compound, symmetry, theory, remark, result, measured
monoclinic Fe₅B₂, C2/c, r²SCAN, -, largest local moment 2.55 μB; saturation magnetization 1.98 T; absolute value of the spin polarization at EF 30 %; magnetic energy difference ΔE = E_other − EFM (lowest-energy other order) 157 meV per magnetic atom, -
tetragonal Ni₂ZnO₄, I4₁/a, r²SCAN, -, largest local moment 0.86 μB; saturation magnetization 0.34 T; magnetic energy difference ΔE = E_other − EFM (lowest-energy other order) 5 meV per magnetic atom, -
orthorhombic InSm₄Se₂, Cmcm, r2SCAN+rVV10, 4f moments left out; the magnetic order is undecided, largest local moment 0.08 μB; saturation magnetization 0.05 T; absolute value of the spin polarization at EF 12 %, -
cubic InTi₃N, Pm3̄m, r²SCAN, -, largest local moment 0.38 μB; saturation magnetization 0.00 T; absolute value of the spin polarization at EF 0.00 %; magnetic energy difference ΔE = E_other − EFM (lowest-energy other order) -14 meV per magnetic atom, -
pyrochlore V₂Dy₂O₇, -, r²SCAN, 4f moments left out, largest local moment 0.84 μB; saturation magnetization 0.19 T; absolute value of the spin polarization at EF 100 %; magnetic energy difference ΔE = E_other − EFM (lowest-energy other order) 10 meV per magnetic atom, -
monoclinic Sc₃YO, P2₁/c, r²SCAN, -, largest local moment 0.19 μB; saturation magnetization 0.00 T; absolute value of the spin polarization at EF 0.00 %; magnetic energy difference ΔE = E_other − EFM (lowest-energy other order) -7 meV per magnetic atom, -
orthorhombic AlGaFe, Pmmm, r²SCAN, -, largest local moment 1.92 μB; saturation magnetization 0.00 T; absolute value of the spin polarization at EF 0.00 %; magnetic energy difference ΔE = E_other − EFM (lowest-energy other order) -83 meV per magnetic atom, -
FeRh3, P-6m2, r²SCAN, -, largest local moment 3.18 μB; saturation magnetization 0.00 T; absolute value of the spin polarization at EF 0.00 %; magnetic energy difference ΔE = E_other − EFM (lowest-energy other order) -46 meV per magnetic atom, -
orthorhombic MnThSi₂, Cmcm, r²SCAN, -, largest local moment 3.04 μB; saturation magnetization 0.00 T; absolute value of the spin polarization at EF 0.00 %; magnetic energy difference ΔE = E_other − EFM (lowest-energy other order) -21 meV per magnetic atom, -
CoNiPt2, P4/mmm, r²SCAN, -, largest local moment 2.19 μB; saturation magnetization 0.82 T; absolute value of the spin polarization at EF 68 %; magnetic energy difference ΔE = E_other − EFM (lowest-energy other order) 34.4 meV per magnetic atom, -
orthorhombic SnMnF₄, Cmc2₁, r2SCAN+U, -, largest local moment 4.16 μB; saturation magnetization 0.00 T; magnetic energy difference ΔE = E_other − EFM (lowest-energy other order) -13 meV per magnetic atom, -
orthorhombic RbN₂, Immm, r²SCAN, -, largest local moment 0.11 μB; saturation magnetization 0.00 T; absolute value of the spin polarization at EF 0.00 %, -
Co2P-type FeMnP, -, r²SCAN, -, largest local moment 3.33 μB; saturation magnetization 1.34 T; absolute value of the spin polarization at EF 15 %; magnetic energy difference ΔE = E_other − EFM (lowest-energy other order) 15 meV per magnetic atom, ordered moment 2.6 μB (for Mn)
orthorhombic Cr₁₀SrO₁₅, Cmce, r2SCAN+U, -, largest local moment 2.76 μB; saturation magnetization 0.00 T; magnetic energy difference ΔE = E_other − EFM (lowest-energy other order) -72 meV per magnetic atom, -
rhombohedral Mn₃TeO₆, R3̄, HSE06, -, largest local moment 4.20 μB; saturation magnetization 0.00 T; magnetic energy difference ΔE = E_other − EFM (lowest-energy other order) -19 meV per magnetic atom, -
triclinic Ni₃K₄O₆, P1, r2SCAN+U, -, largest local moment 0.79 μB; saturation magnetization 0.00 T; magnetic energy difference ΔE = E_other − EFM (lowest-energy other order) -2 meV per magnetic atom, -
orthorhombic Cu₂Y₂O₅, Pnma, r2SCAN+U, -, largest local moment 0.62 μB; saturation magnetization 0.00 T; magnetic energy difference ΔE = E_other − EFM (lowest-energy other order) -42 meV per magnetic atom, -
orthorhombic Al₄CoGd, Pmma, r²SCAN, -, largest local moment 7.11 μB; saturation magnetization 0.00 T; absolute value of the spin polarization at EF 0.00 %; magnetic energy difference ΔE = E_other − EFM (lowest-energy other order) -10 meV per magnetic atom, -
cubic Fe₁₇Mn₁₂, I4̄3m, r²SCAN, -, largest local moment 3.05 μB; saturation magnetization 1.49 T; absolute value of the spin polarization at EF 37 %; magnetic energy difference ΔE = E_other − EFM (lowest-energy other order) -98 meV per magnetic atom, -
NiVO4, C2/m, r2SCAN+U, the magnetic order is undecided, largest local moment 1.06 μB; saturation magnetization 0.17 T; absolute value of the spin polarization at EF 100 %; magnetic energy difference ΔE = E_other − EFM (lowest-energy other order) 2 meV per magnetic atom, -
orthorhombic Mn₅Ge, Cmmm, revTPSS, -, largest local moment 2.46 μB; saturation magnetization 0.00 T; absolute value of the spin polarization at EF 0.00 %, -
Sc3FeGe3, C2/m, r²SCAN, -, largest local moment 2.27 μB; saturation magnetization 0.00 T; absolute value of the spin polarization at EF 0.00 %; magnetic energy difference ΔE = E_other − EFM (lowest-energy other order) -44 meV per magnetic atom, -
orthorhombic VTi₂O₄, C222₁, r2SCAN+U, -, largest local moment 2.10 μB; saturation magnetization 0.00 T, -
cubic Os₂Y₂Sr₃BaO₁₂, Pn3̄, r²SCAN, -, largest local moment 1.36 μB; saturation magnetization 0.00 T; magnetic energy difference ΔE = E_other − EFM (lowest-energy other order) -59 meV per magnetic atom, -